Computed values

With GGA-PBEsol, we obtain for CaRu2As2 in I4/mmm an electronic DOS in a window of about ±0.2 eV centered on the Fermi energy of 0.302 states/eV per atom, an isotropic shear modulus μ (Hill approximation) of 62.18 GPa, a modulus of elasticity (Hill average) of 158.1 GPa, a C11 of 236.8 GPa, a C12 of 94.44 GPa and a C13 of 65.27 GPa.
With r²SCAN, we obtain for C15 YNi$_2$ an electronic DOS in a window of about ±0.2 eV centered on the Fermi energy of 0.466 states/eV per atom.
With r²SCAN, we obtain for Rh$_3$Ni in P$\bar{6}$m2 an electronic DOS in a window of about ±0.2 eV centered on the Fermi energy of 1.776 states/eV per atom and a Fermi velocity averaged over the Fermi surface of 2.868 10⁵ m/s.
Calculations on TiAl$_3$ in P4/mmm with DFT-LDA yield an electronic DOS in a window of about ±0.2 eV centered on the Fermi energy of 0.771 states/eV per atom.
With vdW-DF-cx, we obtain for ZrTiN$_2$ in R$\bar{3}$m an electronic DOS in a window of about ±0.2 eV centered on the Fermi energy of 0.396 states/eV per atom and a Fermi velocity averaged over the Fermi surface of 6.768 10⁵ m/s.
With GGA-PBEsol, we obtain for CdO in Fm-3m an electronic DOS in a window of about ±0.2 eV centered on the Fermi energy of 0.043 states/eV per atom.
With r²SCAN, we obtain for Al$_2$Cu in P$\bar{3}$m1 an electronic DOS in a window of about ±0.2 eV centered on the Fermi energy of 0.251 states/eV per atom and a Fermi velocity averaged over the Fermi surface of 9.765 10⁵ m/s.
Calculations on NbRuRhGa in P4mm with vdW-DF2 yield an electronic DOS in a window of about ±0.2 eV centered on the Fermi energy of 0.707 states/eV per atom and a Fermi velocity averaged over the Fermi surface of 3.724 10⁵ m/s.
With DFT-LDA, we obtain for CaRh2P2 in I4/mmm (on the lattice of KRh2P2) an electronic DOS in a window of about ±0.2 eV centered on the Fermi energy of 0.501 states/eV per atom.
With GGA-PBE, we obtain for Au in Fm-3m an electronic DOS in a window of about ±0.2 eV centered on the Fermi energy of 0.291 states/eV per atom, a Fermi velocity averaged over the Fermi surface of 13.27 10⁵ m/s, a ħω_p (directional average) of 8.751 eV and a direction-averaged ρλ of 8.659 10⁻¹⁶ Ω m². In the lab, it shows a plasma energy of 8.89 eV (Drude fit to optical data).
Calculations on Ta$_2$NbCN$_2$ in P3m1 with DFT-LDA yield an electronic DOS in a window of about ±0.2 eV centered on the Fermi energy of 0.397 states/eV per atom.
With GGA-PBE, we obtain for Ta$_2$RuCu in I4/mmm an electronic DOS in a window of about ±0.2 eV centered on the Fermi energy of 0.705 states/eV per atom and a Fermi velocity averaged over the Fermi surface of 4.764 10⁵ m/s.
Calculations on ScSe in Fm$\bar{3}$m (cell parameters taken from ScS) with GGA-PBEsol yield an electronic DOS in a window of about ±0.2 eV centered on the Fermi energy of 0.474 states/eV per atom, a Fermi velocity averaged over the Fermi surface of 7.853 10⁵ m/s, a ħω_p (directional average) of 6.818 eV and a direction-averaged ρλ of 8.712 10⁻¹⁶ Ω m².
With r²SCAN, we obtain for NiAs-type SnCu an electronic DOS in a window of about ±0.2 eV centered on the Fermi energy of 0.299 states/eV per atom, a Fermi velocity averaged over the Fermi surface of 11.72 10⁵ m/s, a ħω_p (directional average) of 8.250 eV, a Drude ħω_p (ab-plane component) of 8.569 eV, a Drude plasma frequency for light polarized along c of 7.571 eV and a direction-averaged ρλ of 9.215 10⁻¹⁶ Ω m².
With GGA-PBE, we obtain for hexagonal MgB$_2$ (+1.6% uniaxial deformation along [0001], cell otherwise fixed) an electronic DOS in a window of about ±0.2 eV centered on the Fermi energy of 0.236 states/eV per atom, a Fermi velocity averaged over the Fermi surface of 8.297 10⁵ m/s, a ħω_p (directional average) of 6.956 eV, a Drude ħω_p (ab-plane component) of 7.192 eV, a Drude plasma frequency for light polarized along c of 6.460 eV and a direction-averaged ρλ of 9.237 10⁻¹⁶ Ω m². As measured, MgB2 (P6/mmm) has a plasma energy of 6.3 eV (roughly, along c, from the spectral weight below 1.7 eV, at room temperature, by ellipsometry and reflectivity, on a single crystal). As measured, unstrained MgB2 (P6/mmm) has a plasma energy of 6.3 eV (in the basal plane, 295 K, ellipsometry and reflectivity).
With r²SCAN, we obtain for ScAuGa in P6$_3$mc an electronic DOS in a window of about ±0.2 eV centered on the Fermi energy of 0.498 states/eV per atom.
With WC, we obtain for VNbCN in Pmm2 (on the lattice of TaNbCN) an electronic DOS in a window of about ±0.2 eV centered on the Fermi energy of 0.807 states/eV per atom and a Fermi velocity averaged over the Fermi surface of 2.368 10⁵ m/s.
With GGA-PBE, we obtain for hexagonal close-packed Y (ε$_{biax}$ = +1.5% in the (11$\bar{2}$0) plane, all other strains zero) an electronic DOS in a window of about ±0.2 eV centered on the Fermi energy of 2.029 states/eV per atom, a Fermi velocity averaged over the Fermi surface of 2.536 10⁵ m/s, an E$_{strain}$ of 5.114 meV/atom and an average in-plane stress (σ$_{xx}$ + σ$_{yy}$)/2 (tensile > 0) of 1.436 GPa.
With GGA-PBE, we obtain for A15 Nb$_3$Sn an electronic DOS in a window of about ±0.2 eV centered on the Fermi energy of 1.448 states/eV per atom.
With GGA-PBEsol, we obtain for A15 V$_3$Si an electronic DOS in a window of about ±0.2 eV centered on the Fermi energy of 1.506 states/eV per atom.
Calculations on TaWMo in P3m1 with GGA-PBE yield an electronic DOS in a window of about ±0.2 eV centered on the Fermi energy of 0.461 states/eV per atom and a Fermi velocity averaged over the Fermi surface of 7.508 10⁵ m/s.
Calculations on hexagonal MoP (ε_[11$\bar{2}$0] = -1.5%, uniaxial) with GGA-PBEsol yield an electronic DOS in a window of about ±0.2 eV centered on the Fermi energy of 0.373 states/eV per atom, a Fermi velocity averaged over the Fermi surface of 6.444 10⁵ m/s, a ħω_p (directional average) of 5.617 eV, a direction-averaged ρλ of 10.99 10⁻¹⁶ Ω m², an E$_{strain}$ of 2.900 meV/atom and a uniaxial stress (+ tensile, − compressive) of -4.536 GPa.
With GGA-PBEsol, we obtain for TiWN in I4$_1$md an electronic DOS in a window of about ±0.2 eV centered on the Fermi energy of 0.564 states/eV per atom, an isotropic shear modulus μ (Hill approximation) of 130.1 GPa, a modulus of elasticity (Hill average) of 336.3 GPa, a C11 of 548.3 GPa, a C12 of 156.0 GPa and a C13 of 177.2 GPa.
Calculations on RuIrCuAg in P4mm with GGA-PBEsol yield an electronic DOS in a window of about ±0.2 eV centered on the Fermi energy of 0.613 states/eV per atom, an isotropic shear modulus μ (Hill approximation) of 105.6 GPa, a modulus of elasticity (Hill average) of 272.2 GPa, a C11 of 415.5 GPa, a C12 of 110.5 GPa and a C13 of 164.2 GPa.
With GGA-PBEsol, we obtain for rock-salt ZrC ((001) plane strained biaxially by +3%) an electronic DOS in a window of about ±0.2 eV centered on the Fermi energy of 0.152 states/eV per atom, a Fermi velocity averaged over the Fermi surface of 5.445 10⁵ m/s, a ħω_p (directional average) of 3.228 eV, a Drude ħω_p (ab-plane component) of 3.259 eV, a Drude plasma frequency for light polarized along c of 3.163 eV and a direction-averaged ρλ of 29.59 10⁻¹⁶ Ω m².
Calculations on Pd2CuAu in P3m1 (on the lattice of Pd2CuIn) with WC (remark: doubtful) yield an electronic DOS in a window of about ±0.2 eV centered on the Fermi energy of 0.800 states/eV per atom.
Calculations on bcc Ag with GGA-PBEsol (remark: doubtful) yield an electronic DOS in a window of about ±0.2 eV centered on the Fermi energy of 0.280 states/eV per atom.
Calculations on TiNbTaAl5 in P4/mmm with r²SCAN (remark: doubtful) yield an electronic DOS in a window of about ±0.2 eV centered on the Fermi energy of 0.317 states/eV per atom.
With r²SCAN, we obtain for NbWCN in P3m1 an electronic DOS in a window of about ±0.2 eV centered on the Fermi energy of 0.106 states/eV per atom, a ħω_p (directional average) of 1.801 eV, a Drude ħω_p (ab-plane component) of 1.936 eV, a Drude plasma frequency for light polarized along c of 1.494 eV, a direction-averaged ρλ of 56.76 10⁻¹⁶ Ω m² and a ρ$_{0λ}$ within the basal plane of 50.74 10⁻¹⁶ Ω m².
With DFT-LDA, we obtain for BaGe$_2$ in P$\bar{3}$m1 an electronic DOS in a window of about ±0.2 eV centered on the Fermi energy of 0.178 states/eV per atom and a Fermi velocity averaged over the Fermi surface of 4.379 10⁵ m/s.
Calculations on WSiC$_2$ in P3m1 with GGA-PBE yield an electronic DOS in a window of about ±0.2 eV centered on the Fermi energy of 0.266 states/eV per atom, a Fermi velocity averaged over the Fermi surface of 4.622 10⁵ m/s, a ħω_p (directional average) of 3.729 eV, a Drude ħω_p (ab-plane component) of 3.696 eV, a Drude plasma frequency for light polarized along c of 3.795 eV and a direction-averaged ρλ of 18.04 10⁻¹⁶ Ω m².
With GGA-PBEsol, we obtain for Zr$_4$CN$_3$ in P4/mmm (cell parameters taken from Ti$_4$CN$_3$) an electronic DOS in a window of about ±0.2 eV centered on the Fermi energy of 0.260 states/eV per atom.